Li₂NiTiS₄ (lithium nickel titanium sulfide) (#10)
functional: PET-OMat-S (machine-learned potential)
bulk modulus: 53 GPa

SnAl₂HfO₆ (tin aluminum hafnium oxide) (#146)
functional: MACE-MPA-0 (machine-learned potential)
bulk modulus: 159 GPa

PbZn2SSe2 (P-3m1)
functional: DFT (PBE)
bulk modulus: 64 GPa

Ni₂AgGe (nickel silver germanide) (#225)
functional: DFT (PBEsol)
bulk modulus: 175 GPa

Ge1 Nb1 O8 Si1 Y1 (#119)
functional: MACE-MPA-0 (machine-learned potential)
bulk modulus: 192 GPa

ordered Ga₀.₅Al₀.₅Sb (#156)
functional: DFT (PBEsol)
bulk modulus: 53 GPa

Ti5Nb2NiSi8 (Pm)
functional: PET-OMat-S (machine-learned potential)
bulk modulus: 135 GPa

BaPbS₂ (barium lead sulfide) (#166)
functional: SevenNet-0 (machine-learned potential)
bulk modulus: 47 GPa

Al-Co-Pt-Ni compound AlCoPtNi (#25)
functional: EAM (force field)
bulk modulus: 153 GPa

Ge3 Pd1 Pt3 Si1 (#6)
functional: PET-OMat-S (machine-learned potential)
bulk modulus: 142 GPa

Hf4RuN5 (I4/mmm)
functional: PET-MAD-S 1.6 (machine-learned potential)
bulk modulus: 229 GPa

Heusler TiCo₂Mn
functional: DFT (PBE)
bulk modulus: 172 GPa

WSSe (P-3m1)
functional: PET-OMAD-S+D3(BJ) (machine-learned potential)
bulk modulus: 80 GPa

cubic CaTiO3 (Pm-3m)
functional: PW91
bulk modulus: 186 GPa
experiment: CaTiO3 (Pnma): bulk modulus 170 GPa (in situ X-ray diffraction equation of state)

NaScF4 (R-3m)
functional: SevenNet-0 (machine-learned potential)
bulk modulus: 61 GPa

ordered InTe₀.₂₅Se₀.₆₂₅S₀.₁₂₅ (#6)
functional: MACE-MPA-0+D3(BJ) (machine-learned potential)
bulk modulus: 28 GPa